First-principles data

1. PtCu2Al (P4/mmm): MACE-MPA-0 (machine-learned potential) (remark: without LO-TO splitting) top zone-centre optical mode 268 cm⁻¹
2. ordered NbAs0.25P0.75 (C2), +1.5% biaxial strain in (001), no Poisson relaxation: PET-OMat-S (machine-learned potential) strain-induced change in total energy 9.749 meV per atom, mean in-plane stress σ∥ (positive = tensile) 6.035 GPa
3. ZrTiTe6 (Pm): rVV10 heat of formation -0.54 eV atom⁻¹
4. RhCu (I4_1/amd): DFT (r2SCAN) density of states within about 0.2 eV of the Fermi energy 1.245 states/eV per atom, mean Fermi speed 2.310 10⁵ m/s, Drude plasma energy ħω_p averaged over directions 3.992 eV, ab-plane unscreened plasma frequency 4.299 eV, c-axis Drude plasma frequency 3.292 eV, product of resistivity and electron mean free path, averaged over directions 10.12 10⁻¹⁶ Ω m²
5. ordered Mg0.5Zn0.5O (I4_1/amd), pressurized to 7.5 GPa: hybrid DFT (HSE06) calculated band-gap energy 3.95 eV; vs measured: Mg0.5Zn0.5O (alloy, P63mc): band gap 4.5 eV (film)
6. CaZn2Al2 (P4/mmm): optPBE-vdW heat of formation -0.31 eV atom⁻¹
7. TlZnRhI6 (P312), on the lattice of TlCdRhI6: PET-MAD-S 1.6 (machine-learned potential) (remark: without LO-TO splitting) top zone-centre optical mode 189 cm⁻¹
8. Sn4PbSe5 (I4/m), pressurized to 4 GPa: MACE-MPA-0 (machine-learned potential) (remark: without LO-TO splitting) top zone-centre optical mode 146 cm⁻¹
9. ordered Ta0.5Nb0.5W (Pm): HSE12s V/N 16.7 Å3/atom
10. ordered TiS1.5Se0.5 (Pm): r2SCAN+rVV10 V/N 20.0 Å3/atom
11. Zn2HgSe2Te (Cm): DFT-LDA VRH shear modulus G 20.67 GPa, Young's modulus (Voigt–Reuss–Hill average) 55.42 GPa, Poisson's ratio (Hill) 0.341, longitudinal wave speed cL in a polycrystal 3.581 km s⁻¹, transverse acoustic velocity vT in polycrystalline form 1.760 km s⁻¹, θD from elastic constants 199.7 K
12. HgInNO (Pmc2_1): MACE-MPA-0 (machine-learned potential) VRH shear modulus G 21.95 GPa, Young's modulus (Voigt–Reuss–Hill average) 60.54 GPa, Poisson's ratio (Hill) 0.379, longitudinal wave speed cL in a polycrystal 3.690 km s⁻¹, transverse acoustic velocity vT in polycrystalline form 1.629 km s⁻¹, θD from elastic constants 211.5 K
13. Sr2CaS3 (P-3m1): PET-OMAD-S (machine-learned potential) VRH shear modulus G 34.11 GPa, Young's modulus (Voigt–Reuss–Hill average) 84.74 GPa, single-crystal elastic constant C11 96.91 GPa, single-crystal elastic constant C12 29.77 GPa, single-crystal elastic constant C13 37.39 GPa, single-crystal elastic constant C33 90.02 GPa
14. ordered In0.25Ga0.5Al0.25As (Pmm2): PET-MAD-S 1.6 (machine-learned potential) mean phonon thermal conductivity κph at a temperature of 300 K 20.43 W/m·K, orientation-averaged phonon thermal conductivity at 300 K for isotopically pure material 20.61 W/m·K
15. Mg2Cd2Se3S (Pmm2): PET-OMat-S (machine-learned potential) V/N 21.7 Å3/atom
16. ordered Sn0.3Si0.7 (I-4m2): DFT (r2SCAN) (remark: without LO-TO splitting) top zone-centre optical mode 465 cm⁻¹